Simulation summary

Formula	Space group	Case	Method	Remark	Result	observed
tetragonal BaLiSeF	P4/nmm	-	DFT-PBEsol	-	theoretical band gap 3.13 eV	-
trigonal Pb₂Hg₂STe₃	P3m1	-	TPSSh	doubtful	theoretical direct band gap 0.606 eV	-
tetragonal SrLaAu₄Sn₄	P4mm	-	BLYP	-	E_form -0.50 eV per atom	-
tetragonal FeIrNi₆	P4/mmm	-	DFT-HSE06	-	density of states N(E) averaged over approximately E_F ± 0.2 eV 0.369 states/eV per atom; spin polarisation of the electronic states near the Fermi level -59.67 %; highest spin moment of any atom 3.543 μB	-
cristobalite-type GeO₂	P4₁2₁2	-	MVS	-	electron effective mass 0.45 m₀	-
AlAu3O6	C2/m	-	DD-r2SCANH	-	theoretical direct band gap 2.666 eV	-
rhombohedral Sr₂IrCu	R3m	-	DFT-PBEsol	-	density of states N(E) averaged over approximately E_F ± 0.2 eV 0.572 states/eV per atom; ⟨v_F⟩ 2.413 10⁵ m/s	-
tetragonal TiMnIrNi	P4₂/mmc	-	PET-OMat-S (machine-learned potential)	-	bulk elastic modulus 168 GPa	-
cubic Cu₇Pb	Fm-3m	-	r2SCAN-L	-	E_form 0.20 eV per atom	-
orthorhombic WB₄	Immm	-	HISS+SOC	-	density of states N(E) averaged over approximately E_F ± 0.2 eV 0.056 states/eV per atom	-
NiAs-type ScTe	-	-	MS0	-	density of states N(E) averaged over approximately E_F ± 0.2 eV 0.719 states/eV per atom	-
trigonal BaBiSbO₆	P312	-	DFT-PBEsol	-	theoretical band gap 1.82 eV	-
tetragonal Mg₂CdZn₂Se₅	I-4m2	-	DFT-PBEsol	-	Debye characteristic temperature from elastic data 234.0 K	-
orthorhombic Mn₂IrO₄	Cmmm	-	DFT-HSE06	-	magnetic moment 1.29 μ_B/atom	-
monoclinic Y₂CoIr₂Au	C2/m	-	DFT (LDA)	doubtful: it includes the strain energy of another functional's geometry	E_form -0.59 eV per atom	-
tetragonal B₂Al₃N₄P	I-4m2	-	HSE12s	-	theoretical direct band gap 2.153 eV	-
hexagonal CsMnBr₃	P6₃/mmc	+2% equibiaxial strain in (0001), other strain components zero	DFT-PBEsol	not the ground state	highest spin moment of any atom 4.374 μB; magnetocrystalline anisotropy K per atom (K > 0 for an easy axis) -0.027 meV atom⁻¹; MAE per unit volume (positive for easy-axis anisotropy) -0.134 MJ/m³; local orbital moment on the most magnetic species 0.011 μB; E_strain 2.389 meV atom⁻¹; mean biaxial stress (tension positive) 0.612 GPa	unstrained CsMnBr3 (P63/mmc): ordered moment 3.3 μB (for Mn, neutron diffraction)
orthorhombic MoPd₂	Fmmm	using the CrPd₂ cell parameters	rMGGAC	-	density of states N(E) averaged over approximately E_F ± 0.4 eV 0.673 states/eV per atom	-
V6CO2	P-31m	-	DFT-PBEsol	-	bulk elastic modulus 257 GPa	-
CoGaGe	P4/nmm	-	MACE-MPA-0 (machine-learned potential)	-	isotropic shear modulus μ (Hill approximation) 59.58 GPa; Young's modulus (Voigt–Reuss–Hill average) 153.2 GPa; single-crystal elastic constant C11 194.1 GPa; single-crystal elastic constant C12 61.65 GPa; single-crystal elastic constant C13 80.07 GPa; single-crystal elastic constant C33 255.2 GPa	-
cubic MgAu₂Ga	Fm-3m	-	DFT-HSE06	-	density of states N(E) averaged over approximately E_F ± 0.2 eV 0.232 states/eV per atom; ⟨v_F⟩ 13.68 10⁵ m/s; isotropic shear modulus μ (Hill approximation) 14.04 GPa; Young's modulus (Voigt–Reuss–Hill average) 40.15 GPa; single-crystal elastic constant C11 98.94 GPa; single-crystal elastic constant C12 93.49 GPa	-
triclinic CuMoSe₄	P-1	-	DFT-PBEsol	without LO-TO splitting	top zone-centre optical mode 303 cm⁻¹	-
Mg6S5Te	C2	-	DFT (LDA)	-	theoretical band gap 2.29 eV	-
orthorhombic TaCoSe₅	Cmcm	using the TaCoTe₅ cell parameters	HSE03	-	theoretical band gap 0.00 eV	-
rhombohedral LiCa₂AgCl₆	R3	under an applied pressure of 1.5 GPa	DFT-HSE06	-	theoretical band gap 5.35 eV	-
Nb6MnMg	Pm-3	-2.4% uniaxial strain along [111]	LDA (VWN)	doubtful: the average over energy may be far from the value at the Fermi level itself, and can even change the other way	density of states N(E) averaged over approximately E_F ± 0.2 eV 0.768 states/eV per atom	-
tetragonal MoCo₂Ni	P4/mmm	-	DFT-HSE06	doubtful: it includes the strain energy of another functional's geometry	E_form 0.51 eV per atom	-
tetragonal In₄AlP₄As	I-4m2	-	MACE-MPA-0 (machine-learned potential)	-	single-crystal elastic constant C44 41.00 GPa; isotropic Poisson ratio (VRH) 0.316; empirically predicted hardness H_V 4.428 GPa; polycrystalline longitudinal sound velocity 4.974 km/s; aggregate shear-wave velocity V_S 2.582 km/s; Debye characteristic temperature from elastic data 290.9 K	-
CdZn3O4	R-3m	-2% biaxial strain in the (0001) plane	DFT-PBEsol	-	atomic volume 10.3 Å^3/atom	-
TcPdO4	P21/c	+3% biaxial strain in the (001) plane, other dimensions held	DFT-r2SCAN	-	density of states N(E) averaged over approximately E_F ± 0.4 eV 0.546 states/eV per atom; mean biaxial stress (tension positive) 9.578 GPa	-
D022 VAl3	I4/mmm	+1% biaxial strain in the (110) plane	DFT-HSE06	-	atomic volume 14.6 Å^3/atom	-
hexagonal Hf₄Si₂AsS	P-6m2	-	DFT-PBEsol	-	atomic volume 18.6 Å^3/atom	-